{"formula": "N (nitrogen)", "sg": "C222₁", "xc": "DFT-LDA", "remark": "doubtful: the cell isn't fully relaxed; without LO-TO splitting", "top zone-centre optical mode [cm-1]": 2326, "experiment": "N2 (Pa-3): highest zone-centre phonon 2328 cm⁻¹ (Raman)"}
{"formula": "F₆SbSc", "sg": "R3̄", "xc": "r²SCAN", "lowest ω_opt(Γ) (< 0 if imaginary) [cm-1]": 67.13}
{"formula": "Ag₂Ga₂LaSr", "sg": "P3̄m1", "xc": "r2SCAN+D3(BJ)-ATM", "calculated band gap [eV]": 0.00}
{"formula": "zinc-blende aluminum antimonide", "case": "biaxially strained by -3.6% in the (001) plane", "xc": "GGA-PBEsol", "elastic strain energy [meV atom⁻¹]": 20.70, "average of the two in-plane principal stresses (tension taken as positive) [GPa]": -3.244}
{"formula": "AlCa₂Sn₃", "sg": "Cm", "xc": "r2SCAN+SOC", "atomic volume [Å3/atom]": 26.8}
{"formula": "Ba₂BrInO₃", "sg": "P4/nmm", "case": "biaxially strained by -1% in the (001) plane", "xc": "r2SCAN+D3(BJ)", "lowest ω_opt(Γ) (< 0 if imaginary) [cm-1]": 39.62, "orientationally averaged electronic relative permittivity ε_r,∞": 3.990, "long-wavelength index of refraction (isotropic average)": 1.998, "n_e − n_o": -0.003}
{"formula": "SbSc₂Se", "sg": "P4/mmm", "xc": "MACE-MPA-0 (machine-learned potential)", "incompressibility [GPa]": 65}
{"formula": "Li3HF2", "sg": "P-3m1", "xc": "AFQMC", "cohesive energy (E_coh) [eV/atom]": 3.787}
{"formula": "Mg₂SeTe", "sg": "I4̄2d", "case": "biaxially strained by +2.4% in the (001) plane", "xc": "r²SCAN", "elastic strain energy [meV atom⁻¹]": 4.191, "average of the two in-plane principal stresses (tension taken as positive) [GPa]": 0.912}
{"formula": "HgPbSe₂", "sg": "Cm", "case": "pressure: 4 GPa", "xc": "r²SCAN", "lowest ω_opt(Γ) (< 0 if imaginary) [cm-1]": 21.81}
{"formula": "BaAgSn", "sg": "P-6m2", "xc": "HSE", "Fermi-surface average of v_F [10⁵ m/s]": 7.139, "VRH shear modulus G [GPa]": 22.64, "Young's modulus (Voigt–Reuss–Hill average) [GPa]": 56.07, "stiffness matrix element C11 [GPa]": 85.91, "stiffness matrix element C12 [GPa]": 25.30, "stiffness matrix element C13 [GPa]": 24.93}
{"formula": "B₂Ir₂LaN", "sg": "I4/mmm", "xc": "r2SCAN-L", "atomic volume [Å3/atom]": 12.9}
{"formula": "As₂In₅Sb₃", "sg": "R3m", "case": "biaxially strained by +1.5% in the (112̄0) plane", "xc": "GGA-PBEsol", "remark": "without LO-TO splitting", "top zone-centre optical mode [cm-1]": 200}
{"formula": "Se₃TaTeW", "sg": "P3m1", "case": "biaxially strained by +1.5% in the (0001) plane", "xc": "r2SCAN+rVV10", "calculated band gap [eV]": 0.00}
{"formula": "Er2BiTe", "sg": "R-3m", "xc": "r²SCAN", "magnetic moment per atom [Bohr magnetons per atom]": 1.33}
{"formula": "HgSeSn", "sg": "Cmme", "case": "pressure: 1.5 GPa", "xc": "GGA-PBEsol", "density of states within about 0.2 eV of the Fermi energy [states/eV per atom]": 0.136}